First-principles data

Q: What does r2SCAN+rVV10 give for gamma-In₂Se₃?
A: The atomic volume is 28.9 A^3/atom.
In the lab, it shows a volume of 28.22 Å³/atom (diffraction).

Task: estimate the r2SCAN+rVV10 result for PbAc₂Se [Cmcm].
Answer: atomic volume 34.4 A^3/atom

Q: What does r2SCAN+rVV10 give for MoIn₃S₂ [P-6m2]?
A: The atomic volume is 22.3 A^3/atom.

Task: estimate the r2SCAN+rVV10 result for TeS₂ [R-3m].
Answer: atomic volume 24.9 A^3/atom

Q: What does r2SCAN meta-GGA give for Sn₂SbTe₃ [P-3m1]?
A: The atomic volume is 31.6 A^3/atom.

Task: estimate the r2SCAN meta-GGA result for Zn₂Zr [P6₃/mmc].
Answer: atomic volume 16.6 A^3/atom
In experiments on Zn2Zr (Fd-3m), the volume is 16.86 Å³/atom (diffraction).

Task: estimate the r2SCAN meta-GGA result for Bi₅Pt₄Mg₃Lu₃ [I-4m2].
Answer: atomic volume 24.8 A^3/atom

Task: estimate the r2SCAN meta-GGA result for Mg2Ti3C2O3 [R-3m].
Answer: atomic volume 9.8 A^3/atom

Q: What does HSE06 hybrid DFT give for V₂Ca₃O₈ [C2/c]?
A: The atomic volume is 12.7 A^3/atom.

Q: What does r2SCAN meta-GGA give for delta-AlO₂H [Pmn2₁]?
A: The atomic volume is 7.0 A^3/atom.
Experiment gives it a volume of 7.05 Å³/atom (diffraction).

Task: estimate the r2SCAN meta-GGA result for TaO₅P [P4/n].
Answer: atomic volume 11.9 A^3/atom
As measured, TaO5P (P21/c) has a volume of 14.08 Å³/atom (diffraction).

Q: What does r2SCAN meta-GGA give for HfTiO4 [Pbcn]?
A: The atomic volume is 11.4 A^3/atom.